First-principles data

rubidium indium diselenide (RbInSe$_2$) (I4/mcm) (gap: HSE06, wavelength: 589, thickness: 500) was studied in an independent-particle absorption spectrum (r2SCAN+rVV10, shifted to HSE06's gap), where its calculated absorption onset offset E$_{onset}$ − E$_g$ equals 0.04 eV, its difference in optical absorption threshold between polarizations equals 0.45 eV, its linear absorption coefficient at a wavelength of 589 nm equals 0.00 per μm, its theoretical maximum solar cell efficiency for a film 500 nm thick equals 7.6 %, its refractive index n (λ = 589 nm) equals 2.48 and its birefringence (λ = 589 nm) equals 0.236. CrSrO$_2$ (P4/mmm) (gap: own, wavelength: 589, thickness: 500) was studied in r2SCAN+U+rVV10, where its calculated absorption onset offset E$_{onset}$ − E$_g$ equals 0.58 eV, its calculated Kane energy E$_P$ of the lowest direct interband transition equals 0.64 eV, its refractive index n (λ = 589 nm) equals 2.65 and its birefringence (λ = 589 nm) equals 0.970. Within an independent-particle absorption spectrum (r2SCAN, shifted to HSE06's gap), LuLiGe$_2$O$_6$ (P$\bar{3}$1c) (gap: HSE06, wavelength: 589, thickness: 500) is found to have a calculated absorption onset offset E$_{onset}$ − E$_g$ of 0.22 eV, a difference in optical absorption threshold between polarizations of 0.03 eV, a linear absorption coefficient at a wavelength of 589 nm of 0.00 per μm, a theoretical maximum solar cell efficiency for a film 500 nm thick of 0.0 %, a refractive index n (λ = 589 nm) of 1.90 and a birefringence (λ = 589 nm) of 0.025. LaPO4 (I41/amd) (gap: HSE06, wavelength: 257, thickness: 500) was studied in an independent-particle absorption spectrum (r2SCAN, shifted to HSE06's gap), where its calculated absorption onset offset E$_{onset}$ − E$_g$ equals 0.10 eV, its refractive index n (λ = 257 nm) equals 1.81 and its birefringence (λ = 257 nm) equals 0.090. In experiments on LaPO4 (monazite, P21/c), the refractive index is 1.785 (at 589 nm, least principal value). AuK3N6 (P-3m1) (gap: HSE06, wavelength: 589, thickness: 500) was studied in an independent-particle absorption spectrum (r2SCAN+rVV10, shifted to HSE06's gap), where its calculated absorption onset offset E$_{onset}$ − E$_g$ equals 0.19 eV, its difference in optical absorption threshold between polarizations equals 1.02 eV, its linear absorption coefficient at a wavelength of 589 nm equals 0.00 per μm, its theoretical maximum solar cell efficiency for a film 500 nm thick equals 4.1 %, its refractive index n (λ = 589 nm) equals 2.00 and its birefringence (λ = 589 nm) equals 0.347. Within an independent-particle absorption spectrum (r2SCAN, shifted to HSE06's gap), cesium hexachlorotantalate (CsTaCl$_6$) (C2/c) (gap: HSE06, wavelength: 589, thickness: 500) is found to have a calculated absorption onset offset E$_{onset}$ − E$_g$ of 0.10 eV, a refractive index n (λ = 589 nm) of 1.99 and a birefringence (λ = 589 nm) of 0.016. Na$_2$RbBO$_3$ (Pmmn) (gap: G0W0, wavelength: 589, thickness: 500) was studied in an independent-particle absorption spectrum (r2SCAN, shifted to G0W0's gap), where its calculated absorption onset offset E$_{onset}$ − E$_g$ equals 0.99 eV, its refractive index n (λ = 589 nm) equals 1.53 and its birefringence (λ = 589 nm) equals 0.034. LaBO3 (Pnma) (gap: HSE06, wavelength: 589, thickness: 500) was studied in an independent-particle absorption spectrum (r2SCAN, shifted to HSE06's gap), where its calculated absorption onset offset E$_{onset}$ − E$_g$ equals 0.11 eV, its difference in optical absorption threshold between polarizations equals 0.18 eV, its linear absorption coefficient at a wavelength of 589 nm equals 0.00 per μm, its theoretical maximum solar cell efficiency for a film 500 nm thick equals 0.0 %, its refractive index n (λ = 589 nm) equals 1.85 and its birefringence (λ = 589 nm) equals 0.074. As measured, it has a refractive index of 1.877 (powder, at 589 nm, middle principal value, grain immersion in white light). PdAg$_2$Cl$_5$ (P$\bar{1}$) (gap: HSE06, wavelength: 589, thickness: 500) was studied in an independent-particle absorption spectrum (r2SCAN, shifted to HSE06's gap), where its calculated absorption onset offset E$_{onset}$ − E$_g$ equals 0.06 eV, its difference in optical absorption threshold between polarizations equals 0.46 eV, its linear absorption coefficient at a wavelength of 589 nm equals 29.04 per μm, its theoretical maximum solar cell efficiency for a film 500 nm thick equals 20.1 % and its birefringence (λ = 589 nm) equals 1.730. ScTeI (Pmmn) (gap: HSE06, wavelength: 589, thickness: 500) was studied in an independent-particle absorption spectrum (r2SCAN+D4, shifted to HSE06's gap), where its calculated absorption onset offset E$_{onset}$ − E$_g$ equals 0.44 eV, its difference in optical absorption threshold between polarizations equals 0.62 eV, its linear absorption coefficient at a wavelength of 589 nm equals 6.10 per μm and its theoretical maximum solar cell efficiency for a film 500 nm thick equals 18.1 %. Within an independent-particle absorption spectrum (r2SCAN+U, shifted to HSE06's gap), Cr$_3$Li$_5$O$_8$ (P1) (gap: HSE06, wavelength: 589, thickness: 500) is found to have a calculated absorption onset offset E$_{onset}$ − E$_g$ of 0.00 eV, a difference in optical absorption threshold between polarizations of 0.00 eV, a linear absorption coefficient at a wavelength of 589 nm of 24.33 per μm, a theoretical maximum solar cell efficiency for a film 500 nm thick of 26.5 %, a refractive index n (λ = 589 nm) of 2.52 and a birefringence (λ = 589 nm) of 0.535. Within an independent-particle absorption spectrum (r2SCAN+rVV10, shifted to HSE06's gap), Ag$_2$KBS$_3$ (P2/c) (gap: HSE06, wavelength: 589, thickness: 500) is found to have a calculated absorption onset offset E$_{onset}$ − E$_g$ of 0.42 eV, a difference in optical absorption threshold between polarizations of 0.40 eV, a linear absorption coefficient at a wavelength of 589 nm of 0.00 per μm, a theoretical maximum solar cell efficiency for a film 500 nm thick of 4.1 %, a refractive index n (λ = 589 nm) of 2.45 and a birefringence (λ = 589 nm) of 0.203. Within an independent-particle absorption spectrum (r2SCAN+rVV10, shifted to HSE06's gap), VAgTl$_2$S$_4$ (Fddd) (gap: HSE06, wavelength: 589, thickness: 500) is found to have a calculated absorption onset offset E$_{onset}$ − E$_g$ of 0.26 eV, a difference in optical absorption threshold between polarizations of 0.28 eV, a linear absorption coefficient at a wavelength of 589 nm of 0.39 per μm, a theoretical maximum solar cell efficiency for a film 500 nm thick of 16.3 %, a refractive index n (λ = 589 nm) of 3.14 and a birefringence (λ = 589 nm) of 0.178. Within an independent-particle absorption spectrum (r2SCAN+rVV10, shifted to HSE06's gap), ZnSc2S4 (Fd-3m) (gap: HSE06, wavelength: 589, thickness: 500) is found to have a calculated absorption onset offset E$_{onset}$ − E$_g$ of 1.16 eV, a difference in optical absorption threshold between polarizations of 0.00 eV, a linear absorption coefficient at a wavelength of 589 nm of 0.37 per μm and a theoretical maximum solar cell efficiency for a film 500 nm thick of 12.5 %. vacancy-ordered double perovskite Cs2PtBr6 (Fm-3m) (gap: HSE06, wavelength: 589, thickness: 500) was studied in an independent-particle absorption spectrum (r2SCAN+rVV10, shifted to HSE06's gap), where its calculated absorption onset offset E$_{onset}$ − E$_g$ equals 0.58 eV, its difference in optical absorption threshold between polarizations equals 0.00 eV, its linear absorption coefficient at a wavelength of 589 nm equals 0.00 per μm, its theoretical maximum solar cell efficiency for a film 500 nm thick equals 6.4 %, its refractive index n (λ = 589 nm) equals 2.24 and its birefringence (λ = 589 nm) equals 0.000. Measurements on Cs2PtBr6 (Fm-3m) find a refractive index of 1.972 (powder, at 589 nm, grain immersion in white light). ThTeI2 (C2/m) (gap: HSE06, wavelength: 589, thickness: 500) was studied in an independent-particle absorption spectrum (r2SCAN+D4, shifted to HSE06's gap), where its calculated absorption onset offset E$_{onset}$ − E$_g$ equals 0.68 eV, its difference in optical absorption threshold between polarizations equals 0.27 eV, its linear absorption coefficient at a wavelength of 589 nm equals 0.31 per μm, its theoretical maximum solar cell efficiency for a film 500 nm thick equals 13.0 %, its refractive index n (λ = 589 nm) equals 3.03 and its birefringence (λ = 589 nm) equals 0.541. Within an independent-particle absorption spectrum (r2SCAN, shifted to HSE06's gap), gallium tantalate (GaTaO$_4$) (Cmmm) (gap: HSE06, wavelength: 589, thickness: 500) is found to have a calculated absorption onset offset E$_{onset}$ − E$_g$ of 0.64 eV, a difference in optical absorption threshold between polarizations of 0.61 eV, a linear absorption coefficient at a wavelength of 589 nm of 0.00 per μm, a theoretical maximum solar cell efficiency for a film 500 nm thick of 0.0 %, a refractive index n (λ = 589 nm) of 2.14 and a birefringence (λ = 589 nm) of 0.183. Na2NiFeO4 (P-1) (gap: own, wavelength: 589, thickness: 500) was studied in r2SCAN+U, where its calculated absorption onset offset E$_{onset}$ − E$_g$ equals 0.19 eV, its calculated Kane energy E$_P$ of the lowest direct interband transition equals 0.03 eV, its refractive index n (λ = 589 nm) equals 2.69 and its birefringence (λ = 589 nm) equals 1.257. Li3Mg2ZnN3 (Imm2) (gap: HSE06, wavelength: 400, thickness: 500) was studied in an independent-particle absorption spectrum (r2SCAN, shifted to HSE06's gap), where its calculated absorption onset offset E$_{onset}$ − E$_g$ equals 0.03 eV, its difference in optical absorption threshold between polarizations equals 0.05 eV, its linear absorption coefficient at a wavelength of 400 nm equals 2.60 per μm, its theoretical maximum solar cell efficiency for a film 500 nm thick equals 4.1 %, its refractive index n (λ = 400 nm) equals 2.51 and its birefringence (λ = 400 nm) equals 0.020. Within an independent-particle absorption spectrum (r2SCAN, shifted to HSE06's gap), Li2WO4 (Fd-3m) (gap: HSE06, wavelength: 589, thickness: 500) is found to have a calculated absorption onset offset E$_{onset}$ − E$_g$ of 0.00 eV, a difference in optical absorption threshold between polarizations of 0.00 eV, a linear absorption coefficient at a wavelength of 589 nm of 0.00 per μm, a theoretical maximum solar cell efficiency for a film 500 nm thick of 0.0 %, a refractive index n (λ = 589 nm) of 1.96 and a birefringence (λ = 589 nm) of 0.000. As measured, Li2WO4 (R-3) has a refractive index of 1.658 (powder, at 589 nm, in the basal plane, grain immersion). Cs2InAsCl6 (Fm-3m) (gap: own, wavelength: 589, thickness: 500) was studied in r2SCAN+rVV10, where its calculated absorption onset offset E$_{onset}$ − E$_g$ equals 0.12 eV, its calculated Kane energy E$_P$ of the lowest direct interband transition equals 9.71 eV, its difference in optical absorption threshold between polarizations equals 0.00 eV, its linear absorption coefficient at a wavelength of 589 nm equals 31.31 per μm, its theoretical maximum solar cell efficiency for a film 500 nm thick equals 2.4 % and its refractive index n (λ = 589 nm) equals 2.57. Zn$_4$RbP$_3$ (P4/mmm) (gap: HSE06, wavelength: 589, thickness: 500) was studied in an independent-particle absorption spectrum (r2SCAN, shifted to HSE06's gap), where its calculated absorption onset offset E$_{onset}$ − E$_g$ equals 1.33 eV, its refractive index n (λ = 589 nm) equals 3.33 and its birefringence (λ = 589 nm) equals 0.153. SnSc$_2$Rb$_2$Se$_5$ (P2$_1$/m) (gap: HSE06, wavelength: 589, thickness: 500) was studied in an independent-particle absorption spectrum (r2SCAN+rVV10, shifted to HSE06's gap), where its calculated absorption onset offset E$_{onset}$ − E$_g$ equals 0.04 eV, its difference in optical absorption threshold between polarizations equals 0.69 eV, its linear absorption coefficient at a wavelength of 589 nm equals 4.88 per μm, its theoretical maximum solar cell efficiency for a film 500 nm thick equals 27.8 %, its refractive index n (λ = 589 nm) equals 3.08 and its birefringence (λ = 589 nm) equals 1.242. Within an independent-particle absorption spectrum (r2SCAN, shifted to HSE06's gap), BaTa2O6 (P-31m) (gap: HSE06, wavelength: 589, thickness: 500) is found to have a calculated absorption onset offset E$_{onset}$ − E$_g$ of 0.26 eV, a difference in optical absorption threshold between polarizations of 0.04 eV, a linear absorption coefficient at a wavelength of 589 nm of 0.00 per μm, a theoretical maximum solar cell efficiency for a film 500 nm thick of 0.0 %, a refractive index n (λ = 589 nm) of 1.95 and a birefringence (λ = 589 nm) of 0.066.